Calculated properties

Within HSE06, the manganese gallium sulfide Mn2Ga2S5 in P-3m1, trigonal (spin-paired calculation) is found to have a computed band gap of 0.00 eV. When Mn2Ga2S5 (P-3m1) is measured, the band gap is 1.58 eV (powder, diffuse reflectance).

Cs2AuBi intermetallic in Cmcm, orthorhombic ((100) in-plane biaxial strain of +3%) was studied in PBEsol, where its computed band gap equals 0.71 eV.

Within r2SCAN, Mg3RuPd2Pb3 intermetallic in P-62m, hexagonal (in the unit cell of Mg3RuPd2Sn3) is found to have a computed band gap of 0.00 eV.

Within r²SCAN0, ordered LiBr0.5I0.5 in P4/mmm, tetragonal is found to have a computed band gap of 6.68 eV.